Computed values

When PdNi (Pm-3m) is calculated with MACE-MPA-0 (machine-learned potential), the energy per atom referenced to the C2/m structure is 41.70 meV per atom.
We ran LAK on TiTaCSi (R3m) and found that its theoretical band gap is 0.00 eV.
We ran DFT-HSE06 on Mg2PCl (R3m) and found that its theoretical band gap is 1.00 eV.
We ran DFT-PBE on LaTi2TaO8 (I-4m2) and found that its Θ_D (elastic) is 431.9 K.
We ran PBE+D3(BJ) on SnPb2Ge3 (I-4m2) (+1.5% biaxial strain in the (001) plane) and found that its theoretical band gap is 0.00 eV.
When a sheet of BiSbTe3 (-0.5% biaxial strain in its plane) is calculated with DFT-PBE, the CBM depth below vacuum is 4.21 eV.
We ran DFT (LDA) on rock-salt LiCl (Fm-3m) (+3% biaxial strain in the (111) plane) and found that its lowest zone-centre optic mode frequency (negative when imaginary) is 198.6 1/cm, its average ε_∞ is 3.129, its long-wavelength index of refraction (isotropic average) is 1.769 and its birefringence Δn (n_e − n_o) is -0.003. When unstrained LiCl (Fm-3m) is measured, the refractive index is 1.662 (at 589 nm, 298 K). When unstrained LiCl (NaCl structure, Fm-3m) is measured, the electronic permittivity is 2.75 (290 K).
When Sn4ZnS5 (I4/mmm) (at 1.5 GPa) is calculated with DFT-HSE06, the theoretical band gap is 0.33 eV.
When In4AlP5 (Imm2) (at 8 GPa) is calculated with MACE-MPA-0 (machine-learned potential), the atomic volume is 23.2 A^3/atom.
We ran revPBE on hexagonal Ni2In and found that its theoretical band gap is 0.00 eV.
When Hf2ZrSiO8 (C222) is calculated with DFT-r2SCAN (remark: doubtful), the hole effective mass (harmonic mean over directions) is 2.985 m₀.
When rock-salt CaSe (Fm-3m) (-0.75% uniaxial strain along [110]) is calculated with DFT-PBEsol, the hole effective mass (harmonic mean over directions) is 0.376 m₀, the E_strained − E_unstrained is 0.364 meV per atom and the uniaxial stress (tension positive) is -0.586 GPa.
We ran DFT (LDA) on MgHgS2 (R3m) (-1.6% uniaxial strain along [11-20]) and found that its E_strained − E_unstrained is 0.953 meV per atom and its uniaxial stress (tension positive) is -0.788 GPa.
We ran DFT-r2SCAN on Ba2MnTeO6 (I4/mmm) and found that its maximum local spin moment is 4.470 Bohr magnetons. In the lab, Ba2MnTeO6 (Fm-3m) shows an ordered moment of 4.34 μB (for Mn, 2.1 K, neutron powder diffraction).
We ran CHGNet 0.3.0+D3(BJ) (machine-learned potential) on Ba2TiSnO6 (P4/mmm) (at 8 GPa) and found that its atomic volume is 13.0 A^3/atom.
When B2SbP (P-4m2) is calculated with PET-OMat-S (machine-learned potential), the atomic volume is 14.8 A^3/atom.
We ran PW91 on SrAg4Bi2 (R-3m) and found that its electronic DOS in a window of about ±0.2 eV centered on the Fermi energy is 0.169 states/eV per atom.
When W5S6Se4 (Cm) (-2.4% biaxial strain in the (001) plane) is calculated with r2SCAN+D3(BJ), the hole effective mass (harmonic mean over directions) is 0.713 m₀, the E_strained − E_unstrained is 10.38 meV per atom and the direction-averaged in-plane stress σ_ip (positive for tension) is -3.838 GPa.
We ran DFT-r2SCAN on ZrTiSiGe (Pmmm) (+3% uniaxial strain along [001]) and found that its theoretical band gap is 0.00 eV.
When SnGeSeTe (Pm) (+5.4% shear strain between [100] and [010]) is calculated with DFT (LDA) (remark: doubtful: the gap is so narrow that the bands may be inverted), the hole effective mass (harmonic mean over directions) is 0.259 m₀.
We ran DFT-PBEsol on IrMoO5 (Amm2) (+1.6% biaxial strain in the (001) plane, other dimensions held) and found that its average nearest-neighbour interatomic distance is 1.904 angstrom, its minimum first-shell distance around Ir is 1.907 angstrom and its longest Ir–neighbour distance in the first coordination sphere is 2.046 angstrom.
When ZrTi3Si4 (P21/m) (+2.25% uniaxial strain along [010]) is calculated with DFT-PBEsol, the E_strained − E_unstrained is 4.825 meV per atom and the uniaxial stress (tension positive) is 4.574 GPa.
When 8H-SiC (P63mc) (+1.6% biaxial strain in the (0001) plane, other dimensions held) is calculated with GFN1-xTB (tight binding), the electron effective mass m* is 0.55 m₀. In the lab, unstrained SiC (6H, P63mc) shows an electron mass of 0.69 m_e.
We ran PBE0@PBE on a two-dimensional crystal of WMoS3Se (-1.6% uniaxial strain in its plane, at right angles to a shortest lattice vector) (remark: doubtful) and found that its CBM depth below vacuum is 3.47 eV.
We ran DFT (LDA) on ScVSe2Te2 (P-6m2) (-1% biaxial strain in the (0001) plane) and found that its net spin moment is 0.12 Bohr magnetons per atom.
We ran DFT-PBEsol on Sr2HfPbO6 (P4/mmm) and found that its mass density is 7.588 g cm⁻³, its average nearest-neighbour interatomic distance is 2.230 angstrom, its lattice constant a is 4.162 angstrom, its unit-cell parameter c is 8.299 angstrom and its mean Hf-site bond distance (CN = 6) is 2.061 angstrom.
We ran DFT-PBE on cubic ScN (-2.4% uniaxial strain along [110]) and found that its atomic volume is 11.4 A^3/atom. Measurements on unstrained ScN (Fm-3m) find a volume of 10.94 Å³/atom (diffraction).
When Li2SO3 (Cc) is calculated with DFT-r2SCAN (remark: doubtful: it includes the strain energy of another functional's geometry), the formation energy is -1.91 eV atom⁻¹. As measured, Li2SO3 (phase not stated) has a formation enthalpy of -281.3 kcal/mol (298 K).
When Nb2WCrN4 (Amm2) (+1% biaxial strain in the (001) plane) is calculated with DFT-PBEsol, the electronic DOS in a window of about ±0.2 eV centered on the Fermi energy is 0.390 states/eV per atom, the electron spin polarization in an energy window around E_F is 57.47 %, the maximum local spin moment is 1.494 Bohr magnetons, the E_strained − E_unstrained is 4.418 meV per atom and the direction-averaged in-plane stress σ_ip (positive for tension) is 7.198 GPa.
When Ga4B3P7 (Cm) (+1.5% uniaxial strain along [001]) is calculated with DFT-PBE, the electron effective mass m* is 0.33 m₀.
When Hf3ZrO8 (P-42m) is calculated with SevenNet-l3i5 (machine-learned potential), the formation energy is -3.45 eV atom⁻¹.
When InGaAl2N4 (P-42m) is calculated with DFT-PBEsol, the formation energy is -0.82 eV atom⁻¹.